C22H40N6NiO2 in P-1 by r2SCAN+rVV10 → unsigned quadrupole coupling constant (QCC) of O 6.63 MHz, highest-frequency O NQR line 1.99 MHz
Y5IrS4 in I4/mmm by r²SCAN → real part of the dielectric constant at a wavelength of 633 nm -1.5, imaginary relative permittivity (2nk) at 633 nm 5.1
Tl3AlCl6 in Cmc21 by HSE → calculated smallest direct gap 4.40 eV, calculated energy gap including spin-orbit interaction 4.14 eV, calculated smallest same-k valence-to-conduction gap with SOC 4.19 eV
ScHfMo4 in F-43m by r²SCAN → Mo–Mo nearest-neighbor distance 2.67 Å, nearest-neighbour Hf–Mo distance 3.13 Å, nearest-neighbour Sc–Mo distance 3.13 Å
Ba3InP3 in Pnma by r2SCAN+rVV10 → hole effective mass along b 0.53 m_e, hole effective mass along the c axis 1.7 m_e, effective mass of holes in the a direction 4.9 m_e
Cs2GeOS2 in C2/m by r2SCAN+rVV10 → nearest-neighbour Ge–O distance 1.85 Å, nearest-neighbour Ge–S distance 2.15 Å, nearest-neighbour Cs–O distance 3.38 Å, nearest-neighbour Cs–S distance 3.43 Å
CuSbOS in P4/nmm by HSE → calculated VBM–CBM gap 1.06 eV
MgHfRuRh in F-43m by r²SCAN → imaginary part of the interband dielectric function at 0.5 eV 43, imaginary part of the interband dielectric function at 0.75 eV 23, imaginary part of the interband dielectric function at 1 eV 19, imaginary part of the interband dielectric function at 1.25 eV 16, imaginary part of the interband dielectric function at 1.5 eV 24, imaginary part of the interband dielectric function at 2 eV 12
hexagonal Mn3Ge by r²SCAN → logarithmic volume derivative of the magnetic moment 1.19, bulk modulus under hydrostatic loading 70.4 GPa [measured: bulk modulus 65.9 GPa (hexagonal kagome, antiferromagnetic, single crystal, 300 K, resonant ultrasound spectroscopy)]
Na3Np3SnS8 in R-3m by r²SCAN → nearest-neighbour Sn–S distance 2.66 Å, nearest-neighbour Np–S distance 2.79 Å, nearest-neighbour Na–S distance 2.93 Å
BaP2 in P21/c by r2SCAN+rVV10 → C44 19.1 GPa, C55 24.3 GPa, C66 27.7 GPa, C15 4.7 GPa, C25 -1.0 GPa, C35 -7.9 GPa
Na3AgU2Se6 in C2/m by r2SCAN+rVV10 → abs(m_spin) on U (SOC) 1.89 Bohr magnetons, net spin moment μS from a spin-orbit calculation 3.78 μB per formula unit
ZnSnF4 in C2/c by r2SCAN+SOC → r²SCAN energy gap with spin-orbit interaction 3.34 eV
La3Au3Zn8 in Immm by r²SCAN → imaginary part of the interband dielectric function at 0.5 eV 88, imaginary part of the interband dielectric function at 0.75 eV 71, imaginary part of the interband dielectric function at 1 eV 49, imaginary part of the interband dielectric function at 1.25 eV 34, imaginary part of the interband dielectric function at 1.5 eV 24, imaginary part of the interband dielectric function at 2 eV 20
Rb2Sn(OH)6 in R-3 by r2SCAN+SOC → energy separation of the spin-split valence bands 0.00 meV, valence-band spin-splitting coefficient α 0.00 eV Å, conduction-band spin splitting 0.00 meV, spin-splitting coefficient α for conduction electrons 0.00 eV Å
K4V2O3(SO4)4 in P-1 by r²SCAN → shear modulus 10.3 GPa, tensile modulus 26.7 GPa, ν 0.30, ρ 2.60 g/cc, bulk modulus under hydrostatic loading 22.5 GPa, universal anisotropy 0.44
Y3CoSn3 in C2/m by r²SCAN → Sn 5p electron count per atom (filled states) 3.0, band center ε_5p − EF of occupied Sn states -2.51 eV
ZnAl8 in I4/mmm by r²SCAN (remark: metallic, and in good metals electrons carry most of the heat) → bulk-to-shear modulus ratio 2.01, longitudinal sound velocity 6.85 km/s, shear sound velocity 3.75 km/s, average speed of sound 4.18 km/s, θ_Debye 496 K, κph,min 1.3 W m⁻¹ K⁻¹
Sr2OsO5(OH) in P1 by r²SCAN → Néel point 16 K, T_MFA 26 K, Curie–Weiss θ -32 K, bandwidth of spin-wave excitations 15 meV, spin-wave velocity along the fastest direction 11 km/s, minimum spin-wave velocity 2.0 km/s
LaYRh4In2 in P-6m2 by r²SCAN → real part of the dielectric constant at a wavelength of 633 nm -5.2, imaginary relative permittivity (2nk) at 633 nm 22
ZrHg3 in Pm-3m by r²SCAN → real part of the dielectric constant at a wavelength of 633 nm 0.38, imaginary relative permittivity (2nk) at 633 nm 25
AuCrSnSe3 in Cmcm, 119Sn Mössbauer resonance by r²SCAN → chemical isomer shift of tin relative to SnO2 or CaSnO3 2.97 mm/s, Sn Mössbauer ΔEQ -1.13 mm/s, Sn-site Vzz 12.2 ×10²¹ V/m², tin electric field gradient (EFG) asymmetry parameter 0.86
CaScZn4 in F-43m by r²SCAN → Ca-site Vzz 0.00 ×10²¹ V/m², Sc-site Vzz 0.00 ×10²¹ V/m², Zn-site Vzz 1.84 ×10²¹ V/m², zinc electric field gradient (EFG) asymmetry parameter 0.00, unsigned quadrupole coupling constant (QCC) of Zn 5.42 MHz, highest-frequency Zn NQR line 1.63 MHz
Ti6FeSi2 in P-62m by r²SCAN → Ti 3d electron count per atom (filled states) 3.0, band center ε_3d − EF of occupied Ti states -1.48 eV, Fe 3d electron count per atom (filled states) 7.0, band center ε_3d − EF of occupied Fe states -1.93 eV, Si 3p electron count per atom (filled states) 3.2, band center ε_3p − EF of occupied Si states -3.06 eV
6H-Ba3GdRu2O9, 155Gd Mössbauer resonance by r²SCAN → Gd isomer shift relative to the SmPd3 source 0.46 mm/s, quadrupolar coupling constant at the Gd nucleus -0.51 mm/s, Gd-site Vzz -1.15 ×10²¹ V/m², gadolinium electric field gradient (EFG) asymmetry parameter 0.12
Y5Mg5Fe4Al12Si6 in P4/mmm by r²SCAN → PDOS(EF) of yttrium 4d orbitals per eV per atom of Y 0.49, PDOS(EF) of iron 3d orbitals per eV per atom of Fe 0.69, PDOS(EF) of aluminum 3p orbitals per eV per atom of Al 0.25, PDOS(EF) of silicon 3p orbitals per eV per atom of Si 0.19
Hf2ZrPd in P4/mmm by r²SCAN → imaginary part of the interband dielectric function at 3 eV 12, imaginary part of the interband dielectric function at 5 eV 12
Sr2InRhO6 in P21/c by r²SCAN → Sr-site Vzz -5.06 ×10²¹ V/m², strontium electric field gradient (EFG) asymmetry parameter 0.27, unsigned quadrupole coupling constant (QCC) of Sr 37.3 MHz, highest-frequency Sr NQR line 6.18 MHz, In-site Vzz 5.62 ×10²¹ V/m², indium electric field gradient (EFG) asymmetry parameter 0.28
K2UZr2Se6 in C2/m by r2SCAN+rVV10 → volume 28.7 Å3/atom
RbNaAuH3 in P63/mmc by r²SCAN → ΔE_hull 72 meV atom⁻¹, atomization energy per atom 2.27 eV atom⁻¹, ρ 4.72 g/cc, ΔEf with SOC -0.235 eV atom⁻¹
C13H15BrNO5Re in P-1 by r2SCAN+rVV10 → electron effective mass m* 13.00 m_e
K2TeI2Cl4 in I4/m by r2SCAN+rVV10 → nearest-neighbour Te–Cl distance 2.55 Å, nearest-neighbour Te–I distance 2.94 Å, nearest-neighbour K–Cl distance 3.27 Å